{"formula": "ordered Ti0.5Hf0.5Si2", "sg": "F222, #22", "case": "cell parameters taken from TiVSi4", "xc": "r2SCAN meta-GGA", "density of states within about 0.2 eV of the Fermi level [states/eV per atom]": 0.292}
{"formula": "ordered MgS0.5Se0.5", "sg": "R-3m, #166", "case": "+2.4% biaxial strain in (11-20), no Poisson relaxation", "xc": "PBEsol+D3(BJ)", "remark": "without LO-TO splitting", "highest zone-center phonon frequency [cm-1]": 351}
{"formula": "cubic Laves phase LaNi2", "case": "+1% biaxial strain in (110), no Poisson relaxation", "observed": "unstrained LaNi2 (phase not stated): band gap 0 eV (a metal, no gap)", "xc": "GGA-PBE", "calculated band gap [eV]": 0.00}
{"formula": "ordered In0.5Al0.5P", "sg": "P3m1, #156", "case": "uniaxially strained by +3% along [1-100]", "observed": "In0.5Al0.5P (alloy, F-43m): smallest direct gap 2.69 eV (film, 5 K)", "xc": "DFT-LDA", "calculated band gap [eV]": 0.85}